crystal & symmetry & theory & result & lab value \\
\hline
SrLaIr4Ge4 & P4/mmm & r2SCAN & unscreened Drude ħω_p 4.06 eV; lowest bare plasma energy over all polarisations 3.21 eV; lowest-energy plasmon 14.87 eV; total solar absorptance of an opaque surface 50 %; luminous transmittance T$_{lum}$ for a 10 nm thin film 34 %; hyperbolic spectral bandwidth Δ(ħω) 0.29 eV & - \\
Ba5As4 & Cmce & HSE06 & calculated VBM–CBM gap 1.15 eV & - \\
monoclinic AlVO$_4$ & C2/m & r2SCAN & effective mass of holes at 23° to the ab-plane normal 2.3 m_0; hole effective mass along [010] 4.6 m_0; hole band mass in a direction inclined at 23° to [100] 6.8 m_0 & - \\
Na2Nb4O11 & Cc & HSE06 & calculated VBM–CBM gap 4.27 eV & Na2Nb4O11 (C2/c): band gap 3.6 eV (powder) \\
Ta3Mn8Zn & P3m1 & r2SCAN & formation energy from the elements -0.02 eV/atom & - \\
NbCr2 & P63/mmc & r2SCAN & magnetic moment 0.00 Bohr magnetons per atom & - \\
orthorhombic TlRhPaS$_3$ & Cmcm & r2SCAN & real part ε$_1$ of the complex permittivity for 633 nm light 5.9; imaginary part of the dielectric function at 633 nm 7.7 & - \\
Ca2RhGa12 & P4/mmm & r2SCAN & ⟨V$_{Bader}$⟩(Ca) 14.5 Å³; ⟨V$_{Bader}$⟩(Rh) 20.2 Å³; ⟨V$_{Bader}$⟩(Ga) 19.8 Å³ & - \\
rhombohedral RbTlAg$_2$Cl$_6$ & R3 & r2SCAN with spin–orbit coupling & spin-orbit-induced spin splitting in the valence band 30 meV; conduction band spin-splitting energy 0.00 meV & - \\
trigonal LiPaPt$_2$P$_2$ & P$\bar{3}$m1 & HSE06 & calculated band gap with SOC 0.00 eV & - \\
monoclinic Ba$_2$MgIn$_2$ & C2/m & r2SCAN & formation energy from the elements -0.46 eV/atom & - \\
monoclinic BiMgGa$_2$O$_6$ & C2/c & r2SCAN shifted to the HSE06 gap & calculated absorption edge offset above E$_g$ 0.20 eV; direct-transition absorption onset at α = 10 × 10⁴ cm⁻¹ 1.19 eV; coefficient of direct absorption for 589 nm light 1.9 per μm; photovoltaic efficiency limit of a 0.5 μm film from direct optical transitions 17.9 % & - \\
SrCd2P2 & P-3m1 & GW (G0W0@r2SCAN) & calculated minimum direct band gap 1.50 eV; spectral weight of the quasiparticle peak at the VBM 0.76; QP renormalization factor Z$_{CBM}$ 0.79; calculated band gap with SOC 1.49 eV; calculated lowest direct energy gap with spin–orbit effects 1.49 eV & band gap 1.29 eV (a direct gap, at 298 K, by photoluminescence, on a powder) \\
hexagonal BaAuBi & P$\bar{6}$m2 & r2SCAN+rVV10 & modulus of rigidity (G) 23.3 GPa; Young's modulus 59.9 GPa; Poisson's ratio 0.29; ρ 9.23 g/cm^3; B 44.3 GPa; A$_U$ 0.51 & - \\
monoclinic LiCuCo$_3$O$_8$ & C2/m & r2SCAN+U & magnetic moment 0.08 Bohr magnetons per atom & - \\
Sr2Pt4GaSi3 & P-4m2 & r2SCAN & atomic volume 18.6 A^3/atom & - \\
monoclinic Ba$_2$CuAlF$_9$ & P2$_1$ & r2SCAN & saturation magnetisation μ_0M_s 0.064 T & - \\
rhombohedral Y$_2$PdTe & R3m & r2SCAN+rVV10 & interband ε$_2$ at 3 eV 11; interband ε$_2$ at 5 eV 10 & - \\
monoclinic CuSbBO$_5$ & C2/c & r2SCAN+U & abs(C$_Q$) for Sb 107 MHz; position of the highest-frequency peak in the antimony NQR spectrum 29.4 MHz; electric field gradient V$_{zz}$ at B 0.59 ×10²¹ V/m²; EFG asymmetry (B) 0.77; abs(C$_Q$) for B 0.577 MHz; position of the highest-frequency peak in the boron NQR spectrum 0.315 MHz & - \\
monoclinic HfCu$_2$Au$_8$ & C2/m & r2SCAN & DOS at E$_F$ 0.24 per eV per atom & - \\
Ba2Sr4Ca5 & C2/m & r2SCAN & avg. Bader charge (Ba) 0.52 e; avg. Bader charge (Sr) 0.56 e & - \\
NbMnCo2 & P4/mmm & r2SCAN & atomic volume 13.3 A^3/atom & - \\
Ta2Cr3Si & P63/mmc & r2SCAN & abs(C$_Q$) for Cr 18.6 MHz; position of the highest-frequency peak in the chromium NQR spectrum 10.1 MHz; electric field gradient V$_{zz}$ at Si -3.78 ×10²¹ V/m²; EFG asymmetry (Si) 0.00 & - \\
hexagonal LaYPd$_4$Sn$_2$ & P$\bar{6}$m2 & r2SCAN & real part ε$_1$ of the complex permittivity for 633 nm light -3.1; imaginary part of the dielectric function at 633 nm 5.2 & - \\